We ran r²SCAN+rVV10 on In2SbTe2 (C2/m, monoclinic) and found that its formation energy is -0.30 eV per atom.
We ran r2SCAN meta-GGA on MnW13Ti2 (R-3m, rhombohedral) and found that its shear modulus is 125 GPa and its Young's modulus is 322 GPa.
When CrP2N5 (P-1) is calculated with r²SCAN+rVV10 (remark: the magnetic order is undecided), the magnetic moment is 0.17 μB per atom.
When As9F (R3, rhombohedral) is calculated with HSE06 hybrid DFT, the calculated least direct gap is 2.01 eV.
When the (112) surface plane of Al4CoY (Cmcm, orthorhombic) (ISPIN = 1) is calculated with r2SCAN meta-GGA, the work function is 4.19 eV.
We ran r2SCAN meta-GGA on Ca2BaO3 (P1, triclinic) and found that its volume is 16.7 Å³ per atom.
Experiment gives NiS (phase not stated) a bulk modulus of 156 GPa. We ran r2SCAN meta-GGA on nickel(II) sulfide (Fm-3m, cubic) and found that its bulk modulus is 111 GPa.
We ran r²SCAN+rVV10 on In4GeSb2Te (I-42m, tetragonal) and found that its magnetic moment is 0.00 μB per atom.
We ran r2SCAN meta-GGA on PdFeTe2 (Pc, monoclinic) and found that its magnetic moment is 0.00 μB per atom.
As measured, Ir3ScB (Pm-3m) has a volume of 12.79 Å³/atom (diffraction). We ran r2SCAN meta-GGA on Ir3ScB (Pm-3m, cubic) and found that its volume is 14.0 Å³ per atom.
When ZnCu2As2 (P1, triclinic) is calculated with r²SCAN+rVV10, the magnetic moment is 0.00 μB per atom.
In the lab, Cr3S4 (C2/m) shows a volume of 15.71 Å³/atom (diffraction). We ran r2SCAN meta-GGA on Cr3S4 (Fd-3m, cubic) and found that its volume is 18.2 Å³ per atom.
We ran r2SCAN meta-GGA on RuRaO3 (Pm-3m, cubic) and found that its largest atomic moment is 1.31 μB, its magnetisation is 0.40 T, its size of the spin polarisation at Fermi level is 52 % and its lead of parallel spins over the best other order is 22 meV per magnetic atom.
We ran r2SCAN meta-GGA on the (010) surface of Sr2FeRuO6 (C2/m) and found that its surface energy is 1.27 J/m².
When Au2Cu3Ti (P-1, triclinic) is calculated with r2SCAN meta-GGA, the largest atomic moment is 0.72 μB, the magnetisation is 0.00 T, the size of the spin polarisation at Fermi level is 0.00 % and the lead of parallel spins over the best other order is -11 meV per magnetic atom.
When beta-sodium aluminate is calculated with r2SCAN meta-GGA, the magnetic moment is 0.00 μB per atom.
When CrB2 (P6/mmm) is measured, the bulk modulus is 240.2 GPa (single crystal, 300 K, rectangular parallelepiped resonance). When chromium diboride (R-3m, rhombohedral) is calculated with r2SCAN meta-GGA, the bulk modulus is 237 GPa.
We ran HSE06 hybrid DFT on RbKAgO4N (P-1, triclinic) and found that its calculated least direct gap is 2.33 eV.
When Sc3O4 (P-1, triclinic) is calculated with r2SCAN meta-GGA, the volume is 12.9 Å³ per atom.
We ran r²SCAN+rVV10 on SnCuP (P3m1, trigonal) and found that its density is 5.69 g/cm³, its cohesive energy is 3.61 eV/atom and its states at Fermi level is 0.117 per eV per atom.
We ran r²SCAN+rVV10 on Al5As4P (I-4, tetragonal) and found that its magnetic moment is 0.00 μB per atom.
We ran r²SCAN+U on AlNi4Hg2LiO8 (P2/m, monoclinic) and found that its largest atomic moment is 1.67 μB, its magnetisation is 0.00 T and its lead of parallel spins over the best other order is -8 meV per magnetic atom.
When the (101) surface plane of Cs3SI (Pnma, orthorhombic) is calculated with r2SCAN meta-GGA (remark: perhaps lowered by a distortion), the surface energy is 0.19 J/m².
In experiments on ZnAl2S4 (Fd-3m), the volume is 17.88 Å³/atom (diffraction). When zinc thioaluminate (Cmc21, orthorhombic) is calculated with r2SCAN meta-GGA, the volume is 23.2 Å³ per atom.
When IrBi6O12 (P-1, triclinic) is calculated with r2SCAN meta-GGA, the formation energy is -1.17 eV per atom.
We ran r2SCAN meta-GGA on MnThSiN (P4/nmm, tetragonal) and found that its magnetic moment is 0.00 μB per atom.
We ran r2SCAN meta-GGA on Au3Ag5Si2 (Pmma, orthorhombic) (ISPIN = 1) and found that its formation energy is -0.02 eV per atom.
When Mn6Cs2GeS5 (Fmm2, orthorhombic) is calculated with HSE06 hybrid DFT, the largest atomic moment is 4.21 μB, the magnetisation is 0.00 T and the lead of parallel spins over the best other order is -287 meV per magnetic atom.
When D022-ordered Ni3Cr is calculated with r2SCAN meta-GGA, the density is 8.67 g/cm³, the energy above competing phases is 20 meV/atom, the cohesive energy is 4.34 eV/atom and the states at Fermi level is 1.00 per eV per atom.
When ZrHf2FeN5 (C2/m, monoclinic) is calculated with r2SCAN meta-GGA, the largest atomic moment is 3.25 μB, the magnetisation is 0.00 T and the lead of parallel spins over the best other order is -444 meV per magnetic atom.
When BiYO (P4/nmm, tetragonal) is calculated with r²SCAN+rVV10, the density is 7.99 g/cm³, the energy above competing phases is 41 meV/atom, the cohesive energy is 5.70 eV/atom and the states at Fermi level is 0.19 per eV per atom.
When the (010) surface plane of B5O3N3 (Pmmn, orthorhombic) is calculated with r2SCAN meta-GGA, the ionization energy is 6.44 eV.